formula; symmetry; functional; volume [A^3/atom]; expt.
Ba4CoOS4; P4/nmm, No. 129; r2SCAN; 28; -
TlPdCl3; Cmcm, No. 63; HSE06; 25; -
Hg2TeI2; Cc, No. 9; HSE06; 42; -
Lu3Hf4Nb3O20; P-1; r2SCANh; 12; -
K2FeCl6; Fm-3m, No. 225; PBE; 27; -
MAX-phase Ti3AuC2; -; r2SCAN; 13; -
CsMgPO4; P2_1/c, No. 14; r2SCAN; 17; volume = 16.86 Å³/atom (200 K, diffraction)
SrPdCl6; C2/c, No. 15; r2SCAN+rVV10; 25; -
TiNiZn; I4mm, No. 107; r2SCAN; 13; -
ordered WSe0.5S1.5; P-6m2, No. 187; r2SCAN+D4; 19; -
CoH2; Fm-3m, No. 225; r2SCAN; 6; -
ZnFeVO4; Imma, No. 74; r2SCAN+U; 11; -